Formula; Symmetry; Case; Method; Remark; Highest zone-center phonon [cm⁻¹]; experimental value
pyrite-type osmium diselenide; -; -; PET-OMAD-S (machine-learned potential); without LO-TO splitting; 266; -
wurtzite cadmium(II) selenide; -; -; PBEsol; without LO-TO splitting; 184; -
LiGaSi; F-43m; -; PET-OMAD-S (machine-learned potential); without LO-TO splitting; 356; -
ruthenium monoaluminide (RuAl); Pm-3m; lattice fixed to that of RuSi; PBEsol; without LO-TO splitting; 364; -
sodium azide (NaN3); R-3m; -; MACE-MPA-0+D3(BJ) (machine-learned potential); without LO-TO splitting; 2214; -
WC-type zirconium monosulfide; -; -; PET-OMAD-S (machine-learned potential); without LO-TO splitting; 330; -
AgMo3; Pm-3m; -; PBE; without LO-TO splitting; 226; -
AlRhRuMo; P4mm; -; PET-OMat-S (machine-learned potential); without LO-TO splitting; 330; -
zinc-blende ZnSe; F-43m; +0.75% biaxial strain in the (001) plane; PBEsol; without LO-TO splitting; 208; unstrained ZnSe (zincblende, F-43m): highest zone-centre phonon 207 cm⁻¹ (Raman scattering)
α-molybdenum diboride; -; -; PBEsol; without LO-TO splitting; 847; -
Al2GaBN4; I-42m; -; PET-MAD-S 1.6 (machine-learned potential); without LO-TO splitting; 797; -
perovskite KZnF3; Pm-3m; at 6 GPa; PBEsol; without LO-TO splitting; 494; KZnF3 (Pm-3m) at ambient pressure: highest zone-centre phonon 408.1 cm⁻¹ (single crystal, infrared reflectivity at room temperature)